1. Fe₂CoPt₂Ni [P4mm, tetragonal]: EAM (force field) shear modulus (Hill average) 51.91 GPa, Young's modulus (Hill average) 142.6 GPa, elastic constant C11 281.8 GPa, elastic constant C12 132.1 GPa, elastic constant C13 176.5 GPa, elastic constant C33 185.6 GPa
2. Sb₂SnSe₅ [P1, triclinic]: r²SCAN+D3(BJ) (remark: doubtful) hole mass (harmonic mean over directions) 1.095 m_e
3. ordered In₀.₂Ga₀.₈P [R3m, rhombohedral]: HSEsol volume 20.9 Å³ per atom
4. Ni2PtMn [P4/mmm]: optB88-vdW formation energy -0.21 eV per atom
5. ordered Mg₀.₅Cd₀.₅SnP₂ [I-4, tetragonal]: DFT-PBEsol (remark: doubtful) static dielectric constant 13.5
6. Y₄Pt₃Pd [P4/mmm, tetragonal]: PET-OMat-S (machine-learned potential) volume 21.5 Å³ per atom
7. Pb₂TeSe₆ [C2/m, monoclinic]: MACE-MPA-0 (machine-learned potential) volume 29.0 Å³ per atom
8. ordered Si₀.₅Ge₀.₅ [P6₃/mmc, hexagonal]: WC formation energy 0.29 eV per atom
9. Zr₃CuAu₂Ga₃Sn₃ [P-1, triclinic], (010)-plane biaxial strain: -3%, cell clamped out of plane: PET-MAD-S 1.6 (machine-learned potential) lowest optical phonon at the zone centre (negative if imaginary) 46.48 cm⁻¹
10. MgZrGa₂ [P4/mmm, tetragonal]: DFT-r2SCAN lattice constant a 4.218 Å, lattice constant c 4.000 Å, density 5.948 g/cm³, mean distance to the nearest neighbour 2.907 Å
11. SnTi₂Te₆ [P-31m, trigonal]: DFT (LDA) volume 27.0 Å³ per atom
12. Ba₄N₂HBr [R-3m, rhombohedral]: r²SCANh+SOC calculated smallest direct gap 1.984 eV
13. Y₄SbS₃ [Cmmm, orthorhombic]: MACE-MPA-0 (machine-learned potential) lowest optical phonon at the zone centre (negative if imaginary) 75.24 cm⁻¹
14. TlCdPCl₆ [P312, trigonal]: DD-PBE0 calculated band gap 4.12 eV
15. ordered BaMg₀.₅Cd₀.₅ZnSe₃ [C2/m, monoclinic]: DFT-PBEsol (remark: without LO-TO splitting) highest zone-center phonon 245 cm⁻¹
16. PdTe2 [P-3m1], -2% uniaxial strain along [11-20]: WC density of states within about 0.2 eV of the Fermi level 0.490 states/eV per atom, mean Fermi velocity 6.453 10⁵ m/s
17. Ag2O3 [Fdd2], -1% biaxial strain in the (100) plane: DFT-HSE06 (remark: without LO-TO splitting) highest zone-center phonon 615 cm⁻¹
18. LaPt₄Zn₂ [I4/mmm, tetragonal], in the LaNi₄Zn₂ lattice: DFT-PBEsol density of states within about 0.2 eV of the Fermi level 0.448 states/eV per atom
19. RhPt3 [P4/mmm]: DFT-PBEsol mean Fermi velocity 3.257 10⁵ m/s, shear modulus (Hill average) 90.68 GPa, Young's modulus (Hill average) 246.5 GPa, elastic constant C11 419.6 GPa, elastic constant C12 212.7 GPa, elastic constant C13 244.3 GPa; vs measured: RhPt3 (alloy, Fm-3m): Young's modulus = 201.3 GPa (compiled from Darling)
20. HfZrSe2Te2 [P3m1]: DFT (LDA) density of states within about 0.2 eV of the Fermi level 0.273 states/eV per atom
21. ordered AlP₀.₂₅As₀.₂₅Sb₀.₅ [Amm2, orthorhombic]: DFT (LDA) hole mass (harmonic mean over directions) 0.214 m_e, shear modulus (Hill average) 38.04 GPa, Young's modulus (Hill average) 95.94 GPa, highest zone-centre vibration of the computed cell 380.1 cm⁻¹, Poisson's ratio (Hill average) 0.261, Vickers hardness (empirical estimate) 5.744 GPa
22. K₂CaHfS₄ [P2/m, monoclinic]: DFT-HSE06 calculated smallest direct gap 2.261 eV
23. HfNb₂ [Cmcm, orthorhombic], in the TiNb₂ lattice: DFT-r2SCAN lowest optical phonon at the zone centre (negative if imaginary) 78.10 cm⁻¹
24. TiPdNiSn [F-43m, cubic]: DFT-HSE06 (remark: doubtful: it includes the strain energy of another functional's geometry) formation energy -0.60 eV per atom
25. Rh₂In₃ [P-3m1, trigonal], 4 GPa: DFT-HSE06 density of states within about 0.2 eV of the Fermi level 0.508 states/eV per atom
26. Y₂AuCu₃ [P4mm, tetragonal]: PET-OMat-S (machine-learned potential) formation energy -0.36 eV per atom
27. GaCl₂I [C2/m, monoclinic]: GW (G0W0@PBE) calculated band gap 5.31 eV
28. CuHg2As2O8 [P-1]: B3LYP largest spin moment on one atom 0.704 μB
29. K₂SnPbF₆ [Pm, monoclinic]: DFT-PBEsol (remark: doubtful) hole mass (harmonic mean over directions) 1.970 m_e
30. AgP₂ (silver diphosphide) [P2₁/c, monoclinic], (100) plane strained biaxially by -1%: DFT-r2SCAN (remark: without LO-TO splitting) highest zone-center phonon 479 cm⁻¹
31. RbTlSe [R3m, rhombohedral]: DFT-PBEsol elastic Debye temperature 113.2 K
32. Bi₂S₂Se [Immm, orthorhombic]: DFT-r2SCAN electron effective mass 0.18 electron masses